DFT results

Sr2PdO3 (strontium palladium oxide) (Immm)
functional: r²SCAN with independent particles and HSE06's gap, where absorption reaches 1 per μm
remark: by direct transitions alone, 1.44 eV above the indirect gap
E(α = 1 μm⁻¹): 3.48 eV

NaLiSrMgF6 (Pc)
functional: DFT (r2SCAN)
mean atomic volume: 11.7 Å³/atom

Sb2Se2S (Pnma)
functional: HSE06+D3
calculated smallest direct band-gap energy Eg,dir: 1.35 eV
density: 5.78 g/cm3
energy relative to competing phases: 8 meV per atom
measured: Sb2Se2S (alloy, Pnma): band gap 1.25 eV (nanostructure, optical absorption)

Ag2Mg2Te3 (silver magnesium telluride) (P6_3/mmc), temperature: 300
functional: Boltzmann equation in PET-MAD, on a structure that the potential relaxed and DFT didn't
MLIP-predicted mean relative line width of the phonon modes at 300 K from the Peierls-Boltzmann equation: 12.38 %

chalcopyrite ZnSiAs2
functional: HSE06, on the structure from r²SCANh
ε∞ (HSE06): 10.21
measured: electronic permittivity 10.475 (along c)

Gd3ScO6 (gadolinium scandium oxide) (Cmc2_1)
functional: HSE06, on the structure from r²SCAN
electronic part of the relative permittivity (εel): 3.96

Gd2FeOsB4 (P21/m)
functional: DFT (r2SCAN)
compression modulus: 169 GPa

intermetallic TlBi (P2_1/m)
functional: r²SCAN+rVV10
energy relative to competing phases: 27 meV per atom
electronic DOS g(EF): 0.46 per eV per atom

LiBe2AlS4 (lithium beryllium aluminum sulfide) (Pna2_1)
functional: DFT (r2SCAN)
density: 2.22 g/cm3
energy relative to competing phases: 39 meV per atom
E_coh: 4.38 eV atom⁻¹

LaCoN (lanthanum cobalt nitride) (P4_2/mmc), double counting: following, bands: r2scan, kelvin: 600
functional: r²SCAN+DMFT at 600 K
remark: with mostly assumed scattering
paramagnetic DMFT electronic thermal conductivity at 600 K: 15.4 W/(m·K)

NaAlSi3As2 (R3m)
functional: DFT (r2SCAN)
enthalpy of formation: -0.29 eV atom⁻¹

NdWN3 (Pna21), gap: own, wavelength: 1550, thickness: 500
functional: DFT (r2SCAN)
remark: 4f levels left out
calculated energy of the absorption threshold above the fundamental gap: 0.26 eV
calculated Kane energy parameter of the lowest vertical band-to-band transition: 0.00 eV
optical constant n at 1550 nm: 3.30
birefringence value (Δn) at λ = 1550 nm: 0.284

Sn2As3 (R-3m)
functional: optB86b-vdW
density: 6.51 g/cm3
energy relative to competing phases: 73 meV per atom
electronic DOS g(EF): 0.48 per eV per atom

Sc10C3Se9 (C2/m), temperature: 300
functional: Boltzmann equation in PET-MAD, on a structure that the potential relaxed and DFT didn't
MLIP-BTE ⟨κ_lat⟩ at 300 K: 3.44 W/(m·K)
MLIP-BTE lattice thermal conductivity κL in the best-conducting direction at 300 K: 3.83 W/(m·K)
κL along the lowest-κ direction at 300 K (MLIP, BTE): 3.10 W/(m·K)
κL anisotropy (max/min) at 300 K from the phonon BTE with an ML potential: 1.24
MLIP-BTE average κ_lat at 300 K with no isotope scattering: 3.49 W/(m·K)
MLIP-predicted mean relative line width of the phonon modes at 300 K from the Peierls-Boltzmann equation: 2.10 %

BaMgPt2O6 (barium magnesium platinum oxide) (P-31m), temperature: 300
functional: Boltzmann equation in the hybrid HSE06
direction-averaged lattice thermal conductivity κ_lat at 300 K from the HSE06 phonon BTE: 9.00 W/(m·K)
HSE06 lattice thermal conductivity along the least conductive direction at 300 K: 2.01 W/(m·K)
ratio of the largest to the smallest principal lattice thermal conductivity at 300 K calculated with the HSE06 hybrid functional: 6.2
mean relative phonon linewidth at 300 K (HSE06): 1.2 %
fractional contribution of the wave-like channel to κph at T = 300 K (BTE, HSE06 force constants): 2.20 %

ScAlGe (scandium aluminum germanide) (Cmcm)
functional: DFT (r2SCAN)
density: 4.48 g/cm3
energy relative to competing phases: -23 meV per atom
E_coh: 4.47 eV atom⁻¹
electronic DOS g(EF): 0.31 per eV per atom

CsMgSb (cesium magnesium antimonide) (P4/nmm), temperature: 300
functional: Boltzmann equation in PET-MAD, on a structure that the potential relaxed and DFT didn't
MLIP-BTE ⟨κ_lat⟩ at 300 K: 2.20 W/(m·K)
MLIP-BTE lattice thermal conductivity κL in the best-conducting direction at 300 K: 2.80 W/(m·K)
κL along the lowest-κ direction at 300 K (MLIP, BTE): 0.98 W/(m·K)
κL anisotropy (max/min) at 300 K from the phonon BTE with an ML potential: 2.86
MLIP-BTE average κ_lat at 300 K with no isotope scattering: 2.22 W/(m·K)
MLIP-predicted mean relative line width of the phonon modes at 300 K from the Peierls-Boltzmann equation: 1.72 %

Mg2ZnO3 (Immm)
functional: DD-RSH-CAM with spin-orbit coupling
calculated band-gap energy: 6.52 eV

NbW3C3N (Pmm2)
functional: DFT (r2SCAN)
mean atomic volume: 10.5 Å³/atom

Zn3Al5SiSb3Te4 (Pm)
functional: r²SCAN+rVV10
mean atomic volume: 28.0 Å³/atom

B1 MgS
functional: r²SCAN+rVV10
density: 2.68 g/cm3
energy relative to competing phases: -846 meV per atom
E_coh: 4.15 eV atom⁻¹
measured: density 2.68 g/cm³ (cubic, theoretical density), cohesive energy 185 kcal/mol (six-coordinate structure)

MgAs2O6 (10-12) (P-31m)
functional: DFT (r2SCAN)
surface energy per unit area: 0.92 J m-2

BaCa4Ge2N6 (11-2) (C2/m)
functional: DFT (r2SCAN)
surface energy per unit area: 0.85 J m-2

ScHf4N4 (scandium hafnium nitride) (I4/m), (110) surface plane
functional: DFT (r2SCAN)
WF: 2.81 eV